DFT results

Task: estimate the optB88-vdW result for AlSb (F-43m).
Answer: unit cell dimension a 6.215 angstrom
Experimentally, it has a = 6.135 Å (zinc blende).

Task: estimate the r2SCAN0 result for wurtzite-derived Zn₂PN₃ (on the r2SCAN structure).
Answer: theoretical lowest direct bandgap 6.00 eV

Q: What does rev-vdW-DF2 give for MnGeAs₂ (#122)?
A: The unit cell dimension a is 5.788 angstrom and the lattice parameter c is 11.062 angstrom.

Q: What does revPBE give for B2 TlBr (remark: of the electrons alone, at long wavelengths)?
A: The refractive index (RI) is 2.26 and the birefringence δ is 0.000.
When TlBr (Pm-3m) is measured, the refractive index is 2.35 (at 750 nm).